Simulation summary

Compound & Symmetry & Method & Atomic volume [Å3/atom] & expt. \\
\hline
Sr2ZnNAs & P21/m & PBEsol & 22 & - \\
U3RuRh2Sn3 & P-6, hexagonal & r²SCAN & 21 & - \\
ordered Ga0.2Al0.8P0.8Sb0.2 & C2, monoclinic & r²SCAN & 22 & - \\
ScUCu4Si4 & Imma & PBEsol & 15 & - \\
Sc6PtSe2 & P-62m, hexagonal & HSE06 & 20 & - \\
MgCd4Te5 & R3m & HSE06 & 35 & - \\
ordered Sr2Si0.5Ge0.5F8 & C2/m, monoclinic & r²SCAN & 14 & - \\
Hf2TiRu4Al & Pmmm & OFR2 & 15 & - \\
discandium carbide (Sc2C) & P-3m1, trigonal & PBEsol & 18 & - \\
Zr12C6As2PSe3 & P-62m, hexagonal & r²SCAN & 16 & - \\
orthorhombic silver indium disulfide & - & r²SCAN & 25 & volume = 24.22 Å³/atom (diffraction) \\
Li2TaO3 & C2/m, monoclinic & PBEsol & 9 & - \\
ordered Mg0.8Hg0.2Se0.2Te0.8 & I-4, tetragonal & PBEsol+D3 & 32 & - \\
CoSeS & P213 & PBEsol & 14 & - \\
Ba2MgN6Ge6O6 & R-3, rhombohedral & r²SCAN & 15 & - \\
CaTi2Ga4 & I4/mmm, tetragonal & PBEsol & 17 & - \\
SrZn2Al5 & Immm & MACE-MPA-0 (machine-learned potential) & 19 & - \\
ordered InTe0.5Se0.5 & P-3m1, trigonal & LDA & 31 & - \\
ordered CaAlSi0.5Ge0.5O4F & C2, monoclinic & HSE06 & 11 & - \\
Zn4Si3GeO12 & R3 & rigid-ion Morse (force field) & 9 & - \\
ordered Hg0.75Cd0.25Te & Pc, monoclinic & r²SCAN & 36 & - \\
HfTiSi2O8 & Imm2 & PBEsol & 10 & - \\
LaAlO & P4/nmm, tetragonal & MACE-MPA-0 (machine-learned potential) & 22 & - \\
BaSrMg2In6 & C222 & PBEsol & 28 & - \\